When LaGaO3 (Pnma) is measured, the band gap is 4.4 eV (orthorhombic perovskite).
Q: What does optB86b-vdW give for orthorhombic LaGaO3 in Pnma?
A: The theoretical band-gap energy is 3.68 eV.

Task: estimate the HISS result for HfWSe2Te2 in P3m1.
Answer: theoretical band-gap energy 0.00 eV

Task: estimate the DD-r2SCANH result for CsRbAu2O4 in Amm2 (at 3 GPa).
Answer: theoretical band-gap energy 4.56 eV

Task: estimate the rMS-RPBEl result for the Li-La-Pt-Sn compound LiLaPtSn in F-43m (with the lattice vectors of LiScPtSn).
Answer: theoretical band-gap energy 0.92 eV

Experiment gives SrGa2O4 (phase not stated) an optical gap of 4.7 eV (optical absorption).
Task: estimate the HSE06 hybrid DFT result for SrGa2O4 in Fd-3m.
Answer: theoretical band-gap energy 3.78 eV

Q: What does PBEsol+D3(BJ) give for gold aluminum sulfide (AuAlS2) in R-3m?
A: The theoretical band-gap energy is 1.50 eV.

Q: What does DD-r2SCANH give for sodium thallium iodide (Na3TlI4) in Cmmm?
A: The theoretical band-gap energy is 4.97 eV.

Task: estimate the DFT (PBEsol) result for bismuth titanium oxide (Bi2TiO5) in Cmc21.
Answer: theoretical band-gap energy 2.64 eV

Q: What does HSE06 hybrid DFT give for rubidium lead iodide (Rb2PbI4) in C2/m?
A: The theoretical band-gap energy is 3.23 eV.

Task: estimate the MGGAC result for the Mg-Pt-In compound MgPtIn in F-43m.
Answer: theoretical band-gap energy 0.00 eV

Q: What does HSE06 hybrid DFT give for Ta2WTi in Fm-3m (on the lattice of Ta2WRu)?
A: The theoretical band-gap energy is 0.00 eV.

Task: estimate the DFT-LDA result for barium arsenide (BaAs2) in C2/c.
Answer: theoretical band-gap energy 0.00 eV

Q: What does HLE17 give for CsCl-type FeV (-1% (001) biaxial strain) (remark: doubtful)?
A: The theoretical band-gap energy is 0.00 eV.

Q: What does RS-DDH give for Hf2TiS5Se in Cm (+4.5% strain applied along the [100] axis)?
A: The theoretical band-gap energy is 1.10 eV.

Task: estimate the HSE06 hybrid DFT result for Li7Sb in P-6m2 (on the lattice of Mg7Sb).
Answer: theoretical band-gap energy 0.00 eV

Q: What does HSE06 hybrid DFT give for the Al-Pt-Zn-Ga compound AlPt2Zn2Ga2 in R-3m (with the lattice vectors of MgPt2Zn2Ga2)?
A: The theoretical band-gap energy is 0.00 eV.

Experiment gives GeSe (Pnma) a band gap of 1.0 eV (single crystal, optical absorption).
Q: What does HISS give for rock-salt GeSe?
A: The theoretical band-gap energy is 0.34 eV.

Task: estimate the r2SCAN+SOC result for the Pt-Rh-Cu compound PtRh2Cu in Cmmm.
Answer: theoretical band-gap energy 0.00 eV

Q: What does DD-r2SCANH give for AlInGa4P4Sb2 in P1?
A: The theoretical band-gap energy is 1.45 eV.

Q: What does rVV10 give for HgF in I4/mmm (remark: doubtful: two programs disagree under rVV10)?
A: The theoretical band-gap energy is 1.18 eV.

Q: What does r2SCAN+D3(BJ)-ATM give for Cd3Zn2S4Se in R3m (-1.5% axial strain along [11-20] at fixed cross-section)?
A: The theoretical band-gap energy is 1.23 eV.

Task: estimate the AM05 result for KAuCl2 in C2/m.
Answer: theoretical band-gap energy 3.68 eV

Experimentally, Ga2O3 (C2/m) has a band gap of 5.0 eV (β).
Task: estimate the r2SCAN meta-GGA result for monoclinic Ga2O3.
Answer: theoretical band-gap energy 2.92 eV

Q: What does MS0 give for PdTeSe in Pmn21?
A: The theoretical band-gap energy is 0.00 eV.